DFT-r2SCAN gives BaMn2Si2 (space group I4/mmm) (remark: doubtful: it relaxed to a cell whose proportions differ from the given one's by over 8%) a volume of 20.7 Å^3/atom.
DFT-HSE06 predicts that Pb4MgS5 (space group I4) has a volume of 25.1 Å^3/atom.
BLYP predicts that Y2O (space group P-3m1) has a volume of 21.4 Å^3/atom.
DFT-PBEsol gives C₄H₇BrINTe₂ (space group Cc, no. 9) (+1% uniaxial strain along [001]) a volume of 16.0 Å^3/atom.
DFT-PBEsol predicts that potassium hexafluorouranate(IV) (space group P-62m, no. 189) has a volume of 15.2 Å^3/atom. As measured, it has a volume of 15.49 Å³/atom (diffraction).
vdW-DF2 gives tetrachlorosilane (space group I-43m, no. 217) a volume of 33.0 Å^3/atom.
MACE-MPA-0 (machine-learned potential) predicts that MnAu₄Zn₃ intermetallic (space group I4/mmm, no. 139) has a volume of 16.3 Å^3/atom.
DFT-PBEsol gives Co₂MnPd intermetallic (space group P4/nmm, no. 129) a volume of 11.8 Å^3/atom.
DFT-PBEsol gives YZnPb intermetallic (space group P6₃/mmc, no. 194) (-2.25% biaxial strain in the (11-20) plane) a volume of 22.6 Å^3/atom.
PET-OMat-S+D3(BJ) (machine-learned potential) gives C₆H₂Br₂N₂O (space group P2₁2₁2₁, no. 19) (at 4 GPa) a volume of 11.7 Å^3/atom. Experimentally, C6H2Br2N2O (P212121) at ambient pressure has a volume of 13.87 Å³/atom (200 K, diffraction).
DFT-r2SCAN predicts that Si3GeSn2 (space group P3m1) has a volume of 25.0 Å^3/atom.
SevenNet-l3i5 (machine-learned potential) predicts that ZrV₂CrC₄ (zirconium vanadium chromium carbide) (space group R3m, no. 160) has a volume of 9.8 Å^3/atom.
rev-vdW-DF2 gives selenium (space group R-3, no. 148) (at 1.5 GPa) a volume of 24.2 Å^3/atom. In experiments on Se (R-3) at ambient pressure, the volume is 27.51 Å³/atom (diffraction).
PET-OMat-S (machine-learned potential) gives Cu2 In1 Li1 Se4 Ti1 (space group P-42m, no. 111) a volume of 26.1 Å^3/atom.
rSCAN gives Ge1 Sc2 Se2 Te2 (space group R-3m, no. 166) a volume of 30.1 Å^3/atom.
DFT-r2SCAN gives In3Se (space group Imm2) a volume of 27.4 Å^3/atom.